DFT results

ZrNiP [I41md, no. 109]
functional: r2SCAN+rVV10
total magnetic moment per atom: 0.00 μB/atom

BiRuO4 [Cmcm, no. 63]
functional: HSE06
total magnetic moment per atom: 0.00 μB/atom

V3W5Cu2 [Pbcm, no. 57]
functional: r2SCAN
remark: the magnetic order is undecided
total magnetic moment per atom: 0.04 μB/atom

Mn3RuN [P-4m2]
functional: PBEsol
remark: the magnetic order is undecided
total magnetic moment per atom: 0.00 μB/atom

SmMo2Fe10 [Immm, no. 71]
functional: r2SCAN
remark: 4f moments left out
total magnetic moment per atom: 1.79 μB/atom
observed: SmMo2Fe10 (alloy, I4/mmm): saturation moment per atom = 1.045 μB (4.2 K, magnetization against field)

TaRh3Si [C2/m, no. 12]
functional: r2SCAN
total magnetic moment per atom: 0.00 μB/atom

CaNiSi2O6 clinopyroxene
functional: r2SCAN+U
total magnetic moment per atom: 0.00 μB/atom

Nb6Mo2CN [Fm-3m]
functional: r2SCAN
total magnetic moment per atom: 0.00 μB/atom

AgPdNbO4 [Imm2, no. 44]
functional: r2SCAN
total magnetic moment per atom: 0.00 μB/atom

LaBiRuO5 [P2/m, no. 10]
functional: r2SCAN+rVV10
total magnetic moment per atom: 0.00 μB/atom

Lu2HSe [P4/nmm, no. 129]
functional: r2SCAN
total magnetic moment per atom: 0.00 μB/atom

Nb2V5CrBeB4 [P4/mcc, no. 124]
functional: r2SCAN
total magnetic moment per atom: 0.00 μB/atom